Computed values

formula  symmetry  case  theory  remark  result  observed
rhombohedral calcium titanium trioxide (CaTiO3)  R-3, no. 148  -  evGW0@PBEsol  -  computed E_g 6.32 eV  CaTiO3 (perovskite, Pnma): band gap 3.5 eV (approximate)
cubic TaNbAl4  F-43m, no. 216  -  hybrid DFT (HSE06)  -  density of electronic states g(E) within roughly 0.2 eV on either side of the Fermi level 0.533 states/eV per atom  -
orthorhombic Ag2FePbS4  Fmm2, no. 42  -  DFT-PBEsol  -  net magnetic moment μ 0.00 μB/atom  -
rhombohedral cadmium carbodiimide (CdCN2)  R-3m, no. 166  -  r²SCAN+D3(BJ)-ATM  -  average volume per atom 13.1 Å³/atom  volume 13.10 Å³/atom (diffraction)
trigonal In3Al3NP5  P3m1, no. 156  -  PET-OMat-S (machine-learned potential)  -  formation energy from the elements -0.32 eV per atom  -
LaAuSn  P63mc  +2% biaxial strain in the (0001) plane, other dimensions held  OFR2  doubtful: the average over energy may be far from the value at the Fermi level itself, and can even change the other way  density of electronic states g(E) within roughly 0.2 eV on either side of the Fermi level 0.218 states/eV per atom  -
RbCd4P2As  R-3m  -  DFT (r2SCAN)  without LO-TO splitting  ω_max(Γ) 271 cm⁻¹  -
tetragonal Mg2ZnO3  P4/nmm, no. 129  -  PET-OMat-S (machine-learned potential)  -  mean κ_lat (T = 300 K) 9.706 W/(m·K); lattice contribution to the thermal conductivity normal to the c axis at 300 K 10.78 W/(m·K); lattice thermal conductivity κ_L along c at 300 K 7.552 W/(m·K); average lattice thermal conductivity of the isotopically pure crystal at 300 K 9.915 W/(m·K)  -
monoclinic YLu2F3Br6  C2/m, no. 12  ε_[001] = -1%, uniaxial  PET-OMAD-S+D3(BJ) (machine-learned potential)  without LO-TO splitting  ω_max(Γ) 483 cm⁻¹  -
VTa2W3  P4/mmm  on the lattice of TiTa2W3  DFT-PBEsol  -  room-temperature resistivity 8.3 μΩ-cm  -
triclinic VNICl3  P-1, no. 2  -  r²SCANh  -  computed E_g 2.00 eV  -
Zn6S3Se2Te  P31m  -  PET-OMat-S (machine-learned potential)  -  average volume per atom 22.8 Å³/atom  -
TiAu2Cu  P4/mmm  -  PET-OMat-S (machine-learned potential)  -  G_VRH 31.11 GPa; E_VRH 86.85 GPa; C11 155.3 GPa; C12 124.9 GPa; C13 135.9 GPa; C33 145.3 GPa  -
orthorhombic AsAlNP  P2221, no. 17  -  DFT (r2SCAN)  -  density of electronic states g(E) within roughly 0.2 eV on either side of the Fermi level 0.087 states/eV per atom  -
tetragonal zinc monoxide (ZnO)  I4/m, no. 87  -  r²SCAN+D3(BJ)  -  ε_s 7.3  ZnO (P63mc): static permittivity 8.8 (longitudinal-mode transducer)
hexagonal YZnGa  P63mc, no. 186  at 4 gigapascals  PET-OMAD-S (machine-learned potential)  without LO-TO splitting  ω_max(Γ) 229 cm⁻¹  -
tetragonal AuCu2PSe4  I-42m, no. 121  using the AgCu2PSe4 cell parameters  DFT (r2SCAN)  -  mean distance to the closest neighbouring atom 2.356 Å; Au-site bond length averaged over the 4 nearest neighbours 2.626 Å  -
trigonal TiWVC3  P3m1, no. 156  -  N12  -  density of electronic states g(E) within roughly 0.2 eV on either side of the Fermi level 0.470 states/eV per atom  -
orthorhombic Ta5Pd  Cmmm, no. 65  -  DFT (r2SCAN)  -  average volume per atom 17.4 Å³/atom  -
wurtzite cadmium monoxide  -  ε_[1-100] = +1%, uniaxial  DFT-PBEsol  -  strain energy 0.225 meV atom⁻¹; uniaxial stress (tension positive) 0.480 GPa  -
orthorhombic Mg2Zn4S5Se  Pmm2, no. 25  -  DFT (r2SCAN)  -  average volume per atom 17.1 Å³/atom  -
monoclinic Sc3In3AlGaN8  P2/m, no. 10  -  PET-OMat-S (machine-learned potential)  -  G_VRH 94.87 GPa; E_VRH 241.9 GPa; ω_max(Γ) of the simulation cell 616.3 cm⁻¹; formation energy referenced to the P2/m phases of Sc3In3Ga2N8 and Sc3In3Al2N8 -0.488 meV atom⁻¹; isotropic Poisson ratio (VRH) 0.275; polycrystalline P-wave velocity 7.028 km s⁻¹  -
monoclinic CdN6  C2, no. 5  ε_[100] = -2.4%, uniaxial  DFT (LDA)  -  strain energy 1.028 meV atom⁻¹; uniaxial stress (tension positive) -1.108 GPa  -
orthorhombic La6Tl3In  Pmm2, no. 25  -  PET-MAD-S 1.6 (machine-learned potential)  -  min. optical phonon freq. at Γ (imag. as negative) 21.61 cm⁻¹  -
rhombohedral PbZn3Se3Te  R3m, no. 160  using the CdZn3Se3Te cell parameters  DFT (r2SCAN)  -  mean distance to the closest neighbouring atom 2.471 Å; Pb-site bond length averaged over the 4 nearest neighbours 2.886 Å  -
rhombohedral LaGaSe2  R-3m, no. 166  -  DFT-PBEsol  -  directional harmonic mean hole mass ⟨1/m_h*⟩⁻¹ 0.261 m_e; G_VRH 21.52 GPa; E_VRH 54.80 GPa; C11 69.56 GPa; C12 22.15 GPa  -
orthorhombic HfTiC  Pmn21, no. 31  -  optB86b-vdW  -  average volume per atom 14.7 Å³/atom  -
rhombohedral Cd4HgSTe4  R3m, no. 160  -  MN15-L  -  computed min. direct gap 0.298 eV  -
BaSr2ZrAl2O9  P-3m1  +0.5% biaxial strain in the (0001) plane  HSE12+SOC  -  average volume per atom 12.2 Å³/atom  -
tetragonal Cs2Li4Br5Cl  I-42m, no. 121  -  DFT (LDA)  -  average volume per atom 26.3 Å³/atom  -
Ca2MgAsClI2  Pm  -  DD-r²SCANH+SOC  -  computed min. direct gap 2.825 eV  -
YIr2Zn  R3m  -  DFT-PBEsol  -  density of electronic states g(E) within roughly 0.2 eV on either side of the Fermi level 0.674 states/eV per atom; mean magnitude of the group velocity on the Fermi surface 3.165 10⁵ m/s; G_VRH 48.82 GPa; E_VRH 129.8 GPa; C11 286.7 GPa; C12 182.6 GPa  -